First-principles data

1. chalcopyrite AgInTe2: HISS V/N 33.7 Å^3/atom [observed: volume = 33.02 Å³/atom (diffraction)]
2. SrBaTi2N4 [P4mm]: SevenNet-l3i5 (machine-learned potential) V/N 15.5 Å^3/atom
3. Pd2AuZn [Cmmm]: HSE06 V/N 15.2 Å^3/atom
4. AgCuSn4 [P4/mmm]: LDA V/N 22.7 Å^3/atom
5. Ca6GeO8 [Fm-3m]: PET-OMat-S+D3(BJ) (machine-learned potential) V/N 13.9 Å^3/atom
6. BaY2O4 [Fd-3m], +1.5% biaxial strain in the (110) plane: r²SCAN V/N 17.9 Å^3/atom
7. Hf2TiSi6 [C222]: AM05 V/N 15.1 Å^3/atom
8. TaTiMoP3 [R3]: r²SCAN+SOC V/N 15.1 Å^3/atom
9. YGa3 [Pm-3m]: LDA V/N 18.0 Å^3/atom
10. LuCo2Ge2 [I4/mmm], -1.5% uniaxial strain along [001]: r²SCAN V/N 14.9 Å^3/atom
11. ordered Bi2Te2.25S0.75 [Pm]: HSE06+D3(BJ) V/N 30.6 Å^3/atom
12. BaPdO3 [P6322]: HSE06 V/N 16.9 Å^3/atom
13. ordered Cd0.6Hg0.4S [R3m]: Stillinger-Weber (force field) V/N 25.0 Å^3/atom
14. TiSiC2 [R3m], +1% uniaxial strain along [0001]: SOGGA V/N 11.6 Å^3/atom
15. SrO [P63/mmc]: PBEsol V/N 16.6 Å^3/atom [observed: SrO (Fm-3m): volume = 17.01 Å³/atom (diffraction)]
16. AlB2P3 [P3m1]: PBEsol V/N 14.2 Å^3/atom